Computed values

MnAs2O6 in P-31m, -0.8% uniaxial strain along [11-20] by GGA-PBE => total magnetic moment per atom 0.6 μB/atom
HfZr3Si4 in Pm, +2.4% shear strain between [100] and [010] by MS2 => density of states N(E) averaged over approximately E_F ± 0.2 eV 0.239 states/eV per atom
AlVO4 in P-421m, at 12 GPa by PBE0 => calculated bandgap energy 2.8 eV
Mn2Sr3O6 in #167 by r²SCAN => largest local magnetic moment (spin contribution) 4.420 μB
TiSn2S3Se3, sheet, +1% uniaxial strain along a shortest lattice vector by r²SCAN => strain energy 0.656 meV/atom, uniaxial stress as force per unit width (positive for tension) 0.589 N/m
Mg2Nb2VO8 in C2/c by PBE+U => cell length a 19.33 Å, b-axis length 6.044 Å, length of lattice vector c 5.211 Å, lattice parameter β (conventional cell) 90.80 degrees
AlInCdSe4, 2D sheet, using the CdInAlS4 cell parameters by HSE06@PBE => calculated minimum vertical band gap 1.278 eV
Cd3Pb3STe5 in #47 by SevenNet-0 (machine-learned potential) => mean atomic volume 31 A^3/atom
FeLuO3 in #9 by PBE+U => largest local magnetic moment (spin contribution) 4.260 μB; vs measured: FeLuO3 (P63cm): ordered moment = 2.84 μB (for Fe, 6 K, neutron diffraction)
CdMoCs2F6 in #225 by r²SCAN (remark: doubtful) => frequency of the lowest Γ-point optical mode (negative values denote imaginary frequencies) 63.02 cm⁻¹
BaTiO3 (barium titanate) in #38, under biaxial strain of +2% in the (100) plane by rigid-ion Morse (force field) (remark: doubtful) => strain energy 6.267 meV/atom, avg. in-plane stress (+ = tension) 3.795 GPa
Ti2SSe3, 2D sheet by LDA => density of states N(E) averaged over approximately E_F ± 0.2 eV 0.267 states/eV per atom